Computed values

## rhombohedral NbKO3
vdW-DF results
bulk modulus: 100 GPa
lab value: NbKO3 (Amm2): bulk modulus 142 GPa (high-pressure X-ray diffraction)

## TiTaNbC3 (space group I4mm), +1.6% biaxial strain in the (001) plane
r²SCAN results
a: 3.187 Å
c-axis lattice parameter: 13.20 Å
density: 8.864 g/cm^3
average nearest-neighbor distance ⟨d_NN⟩: 2.163 Å
shortest center-to-vertex distance in the Ti coordination polyhedron: 2.170 Å
longest Ti bond length in the first coordination shell: 2.254 Å

## LiAg2Cd intermetallic (space group #225)
MACE-MPA-0 (machine-learned potential) results
V/N: 18.2 A^3/atom

## InNaO (indium sodium oxide) (space group #123)
PET-MAD-S 1.6 (machine-learned potential) results
V/N: 16.3 A^3/atom

## MoCo intermetallic (space group #166), under biaxial strain of +1.5% in the (0001) plane
PBEsol results
mean density of states in a window of roughly ±0.4 eV centred on E_F: 1.190 states/eV per atom
largest local magnetic moment (spin contribution): 0.938 Bohr magnetons

## Y2O3 (space group P42/nnm)
r²SCAN results
density: 4.983 g/cm^3
average nearest-neighbor distance ⟨d_NN⟩: 2.303 Å
a: 5.320 Å
c-axis lattice parameter: 5.317 Å
shortest interatomic distance involving Y: 2.303 Å
lab value: Y2O3 (cubic, Mn2O3 type, Ia-3): density 5.01 g/cm³ (X-ray cell dimensions)

## PrOCl (space group #129), under biaxial strain of -3% in the (001) plane
SevenNet-0 (machine-learned potential) results
V/N: 19.0 A^3/atom
lab value: unstrained PrOCl (P4/nmm): volume 18.63 Å³/atom (diffraction)

## Ga2PAs (space group P3m1), +2.4% biaxial strain in the (0001) plane
HSE06@PBE results
calculated energy gap: 1.21 eV
lab value: unstrained GaP0.5As0.5 (alloy, F-43m): band gap 2.05 eV

## ScNbO4 (scandium niobium oxide) (space group #65)
PBEsol results
heat of formation: -3.14 eV/atom

## Mn3NiF8 (space group P2/m)
SevenNet-l3i5 (machine-learned potential) results
remark: without LO-TO splitting
highest-frequency Γ mode without LO–TO splitting: 439 cm⁻¹

## Pb2ScSbO6 (space group #123)
PBEsol results
average electron effective mass: 0.29 m_e

## rock-salt ZrN (space group #225), uniaxially strained by +0.75% along [001]
MACE-MPA-0 (machine-learned potential) results
V/N: 12.3 A^3/atom
lab value: unstrained ZrN (Fm-3m): volume 11.99 Å³/atom (diffraction)

## chalcopyrite-type ZnGeP2
r²SCAN results
directionally averaged hole effective mass (harmonic mean): 0.210 m_e
lab value: hole mass 0.5 m_e (260 to 430 K, transport)

## Pt3TiSi3Ge (space group #6), uniaxially strained by +1% along [010]
PBE results
longest Pt bond length in the first coordination shell: 2.928 Å
mean strain normal to the load axis: -0.325 %

## Ti3Co3Ge2Si (space group P-6)
PBEsol results
a: 6.033 Å
c-axis lattice parameter: 3.726 Å
density: 6.982 g/cm^3
average nearest-neighbor distance ⟨d_NN⟩: 2.397 Å
shortest center-to-vertex distance in the Co coordination polyhedron: 2.289 Å
longest Co bond length in the first coordination shell: 2.677 Å

## TiCo2Al intermetallic (space group #123)
PBE results
lowest optical-branch frequency at the BZ center (negative for an imaginary mode): 182.9 cm⁻¹

## Pr3InO (praseodymium indium oxide) (space group #221)
WC results
total magnetic moment per atom: 1.45 μ_B/atom

## Ba3SnNb2O9 (barium tin niobium oxide) (space group #123)
PBEsol results
V/N: 13.7 A^3/atom

## ordered Sn0.5Ge0.25Si0.25O2 (space group #6), under biaxial strain of +1% in the (001) plane
HSE06@PBE results
calculated direct band gap: 2.817 eV

## LaMn4In8 intermetallic (space group #139)
PBEsol results
mean density of states in a window of roughly ±0.4 eV centred on E_F: 0.675 states/eV per atom
spin polarisation near the Fermi level: -36.22 %
largest local magnetic moment (spin contribution): 2.716 Bohr magnetons

## Cd2TiO4 (cadmium titanium oxide) (space group #55)
PBEsol results
directionally averaged hole effective mass (harmonic mean): 1.145 m_e

## Ba2LaAg3O6 (barium lanthanum silver oxide) (space group #123), under biaxial strain of +3% in the (110) plane
PBEsol results
a: 4.107 Å
c-axis lattice parameter: 12.72 Å
density: 6.460 g/cm^3
average nearest-neighbor distance ⟨d_NN⟩: 2.232 Å
shortest center-to-vertex distance in the Ba coordination polyhedron: 2.875 Å
longest Ba bond length in the first coordination shell: 3.055 Å

## Li2IrO3 (lithium iridium oxide) (space group #12), uniaxially strained by +1% along [001]
vdW-DF-cx results
total magnetic moment per atom: 0.17 μ_B/atom

## ScZnGaO4 (scandium zinc gallium oxide) (space group #160), keeping the ScZnInO4 lattice
LDA results
directionally averaged hole effective mass (harmonic mean): 0.627 m_e

## HfV3O8 (space group P-4m2)
AM05 results
V/N: 9.6 A^3/atom

## ordered Sn0.5Ge0.5N (space group #187)
SevenNet-l3i5 (machine-learned potential) results
remark: doubtful: it includes the strain energy of another functional's geometry
heat of formation: 0.66 eV/atom

## BaSrRu2O6 (space group Amm2), +0.75% biaxial strain in the (100) plane
PBE results
a: 7.508 Å
unit cell dimension b: 3.306 Å
c-axis lattice parameter: 10.58 Å
density: 6.613 g/cm^3
average nearest-neighbor distance ⟨d_NN⟩: 2.136 Å
shortest center-to-vertex distance in the O coordination polyhedron: 1.948 Å

## Hf2WSiO8 (space group #156), pressurized to 8 GPa
PBEsol results
(V − V_0)/V_0: -7.643 %

## HfPtTe4 (hafnium platinum telluride) (space group #10), pressurized to 2 GPa
r2SCAN+D3(BJ) results
mean density of states in a window of roughly ±0.2 eV centred on E_F: 0.309 states/eV per atom

## B2 RuZr (space group #221), under biaxial strain of -2.4% in the (001) plane
r²SCAN results
mean density of states in a window of roughly ±0.2 eV centred on E_F: 0.295 states/eV per atom
mean magnitude of the group velocity on the Fermi surface: 7.111 10⁵ m/s
strain energy: 25.40 meV per atom
mean in-plane stress (negative in compression): -10.02 GPa

## PbPt2S2Te (space group P-4m2)
PET-OMAD-S (machine-learned potential) results
heat of formation: -0.26 eV/atom

## TaMoTe4 (tantalum molybdenum telluride) (space group #187)
PW91 results
remark: doubtful: it includes the strain energy of another functional's geometry
heat of formation: -0.30 eV/atom